Simulation summary

According to r2SCAN meta-GGA, Sr2FePbO6 (I4/m, No. 87) (remark: not the ground state) has a volume of 13.1 Å³/atom.

According to r2SCAN meta-GGA, Bi2O3 (P-421c) (+0.5% biaxial strain in the (001) plane) has a volume of 17.5 Å³/atom. Measurements on unstrained Bi2O3 (P-421c) find a volume of 16.91 Å³/atom (diffraction).

According to PET-OMAD-S (machine-learned potential), Mg4ZnSeTe4 (I-4m2, No. 119) has a volume of 30.7 Å³/atom.

According to r2SCAN meta-GGA, Hf3GeN (Cmcm, No. 63) (under biaxial strain of +1.6% in the (100) plane) has a volume of 16.3 Å³/atom.

At the r2SCAN+rVV10 level, TiNi5 (C2/m, No. 12) shows a volume of 11.0 Å³/atom.

At the r2SCAN meta-GGA level, CoNiSi (P63/mmc, No. 194) shows a volume of 10.5 Å³/atom.

According to MACE-MPA-0 (machine-learned potential), Cr2Nb2C3 (C2/m, No. 12) has a volume of 10.9 Å³/atom.

According to DFT (PBEsol), InGaTe3 (P61) has a volume of 32.8 Å³/atom.

At the vdW-DF-cx level, PdIn (Pm-3m, No. 221) (under biaxial strain of -3% in the (111) plane) shows a volume of 17.0 Å³/atom.

At the r2SCAN meta-GGA level, Ti15Ru (Pm-3m) shows a volume of 16.9 Å³/atom.

At the PET-OMat-S (machine-learned potential) level, ordered Rb0.5Na2.5As (Immm, No. 71) (under biaxial strain of -0.5% in the (010) plane) shows a volume of 32.5 Å³/atom.

At the r2SCAN+rVV10 level, Ge5Si2C7 (R3m, No. 160) shows a volume of 11.9 Å³/atom.

According to SevenNet-0 (machine-learned potential), Mn3Ga (P63/mmc) has a volume of 12.0 Å³/atom.

According to r2SCAN meta-GGA, Zr2TiRh3 (Immm, No. 71) (uniaxial strain ε = +4.5% along [001]) has a volume of 17.3 Å³/atom.

At the HSE06 hybrid DFT level, Hf3ZrPd4Ge4 (Pm, No. 6) (under biaxial strain of -1% in the (001) plane) shows a volume of 16.6 Å³/atom.

At the OFR2 level, MgSn2Se2Te (Fmm2, No. 42) shows a volume of 26.2 Å³/atom.